Calculated properties

When Pd₂NiPtSi₂ [P2₁/m] (4/4 SL) is calculated with N12, the formation energy is -0.78 eV per atom.
When Pb₂Mg₂Sn₂Te₃Se₃ [Pc] (2/2 SL) is calculated with GGA-PBEsol, the formation energy is -0.58 eV per atom.
When Fe₃CuBi₄Te₄ [Pm] is calculated with SevenNet-0 (machine-learned potential) (remark: not the ground state; doubtful: it relaxed to a cell whose proportions differ from the given one's by over 8%), the formation energy is 0.16 eV per atom.
We ran LAK on Hf2CoNi [Amm2] (remark: doubtful: it includes the strain energy of another functional's geometry) and found that its formation energy is -0.25 eV per atom.
We ran vdW-DF3-opt1 on InSe [Pnnm] (remark: doubtful: it relaxed to a cell whose proportions differ from the given one's by over 8%) and found that its formation energy is -0.50 eV per atom. When InSe (phase not stated) is measured, the formation enthalpy is -120 kJ/mol, or -0.622 eV/atom.
We ran SevenNet-l3i5 (machine-learned potential) on Pt₂InGaSi₂ [P2₁/m] (2/2 SL) and found that its formation energy is -0.50 eV per atom.
When SrLaCo [Cmcm] is calculated with BEEF-vdW, the formation energy is -0.01 eV per atom.
When NbMoW₆ [Pmmn] (2/2 SL) is calculated with r2SCAN+rVV10+SOC (remark: doubtful: it includes the strain energy of another functional's geometry), the formation energy is -0.02 eV per atom.
When ZrTiMn₂Co₂Ga₂ [P4̄m2] (2/2 SL) is calculated with r²SCAN (remark: doubtful: it includes the strain energy of another functional's geometry), the formation energy is -0.24 eV per atom.
We ran LDA on α′-Ag₃In [Pm3̄m] (remark: doubtful: it includes the strain energy of another functional's geometry) and found that its formation energy is -0.03 eV per atom.
We ran r²SCAN on Sr₂InSi [Amm2] and found that its formation energy is -0.54 eV per atom.
When Pt2Mo-type VNi₂ [Immm] is calculated with optB86b-vdW, the formation energy is -0.26 eV per atom.
We ran GGA-PBEsol on Rb₂Al₂AsP [P2/m] (1/1 SL) and found that its formation energy is -0.44 eV per atom.
We ran GGA-PBEsol on HfZrFe₇ [Cm] (1/1 SL) and found that its formation energy is -0.20 eV per atom.
We ran MACE-MPA-0 (machine-learned potential) on Hf₄C₂TeSe [R3m] (2/2 SL) and found that its formation energy is -1.02 eV per atom.
We ran OFR2 on PdPtGe [P6₃mc] (remark: doubtful: it includes the strain energy of another functional's geometry) and found that its formation energy is -0.45 eV per atom.
We ran HSE on Co4Fe2AlGa [P4/mmm] (1 + 1 superlattice) (remark: doubtful: it includes the strain energy of another functional's geometry) and found that its formation energy is -0.38 eV per atom.
We ran TM on NbMoC₂ [P6₃/mmc] and found that its formation energy is -0.11 eV per atom.
When La₂AgAuIn₆ [P4mm] (2/2 SL) is calculated with PET-OMAD-S (machine-learned potential), the formation energy is -0.43 eV per atom.
We ran optB88-vdW on TaNbPt₂Se₆Te₂ [P3m1] (2/2 SL) (remark: doubtful: it includes the strain energy of another functional's geometry) and found that its formation energy is -0.45 eV per atom.
When AuAg₂S₂ [I4/mmm] is calculated with GGA-PBEsol, the formation energy is -0.02 eV per atom.
We ran TPSS on ZrVCN [Pmma] (remark: doubtful: it includes the strain energy of another functional's geometry) and found that its formation energy is -0.95 eV per atom.
When RbK2Cu3P2 [R-3m] is calculated with WC (remark: doubtful: it includes the strain energy of another functional's geometry), the formation energy is -0.32 eV per atom.
We ran LDA on TiSnSe2S2 [Cm] (1 + 1 superlattice) (remark: doubtful: it includes the strain energy of another functional's geometry) and found that its formation energy is -0.85 eV per atom.
We ran GGA-PBEsol on MnP-type PdGe and found that its formation energy is -0.51 eV per atom.
When Cr6CuPt [P-4m2] (2 + 2 superlattice) is calculated with optB86b-vdW (remark: doubtful: it includes the strain energy of another functional's geometry), the formation energy is 0.11 eV per atom.
When Y2NiRh [Pmma] (1 + 1 superlattice) is calculated with r²SCAN, the formation energy is -0.54 eV per atom.
When HfNiGe [P6̄m2] is calculated with LAK (remark: doubtful: it includes the strain energy of another functional's geometry), the formation energy is -0.57 eV per atom.
We ran GGA-PBEsol on L12 Pd₃Pb and found that its formation energy is -0.30 eV per atom. In the lab, Pd3Pb (Pm-3m) shows a formation enthalpy of -118 kJ/mol (give or take 0.032, by direct synthesis calorimetry).
We ran GGA-PBEsol on MoWCoNi [P4/mmm] (2/2 SL) and found that its formation energy is 0.02 eV per atom.
When LaCo [P63/mmc] is calculated with MACE-MPA-0 (machine-learned potential), the formation energy is -0.10 eV per atom.
When L12 TiIr₃ [Pm3̄m] is calculated with LDA, the formation energy is -0.74 eV per atom.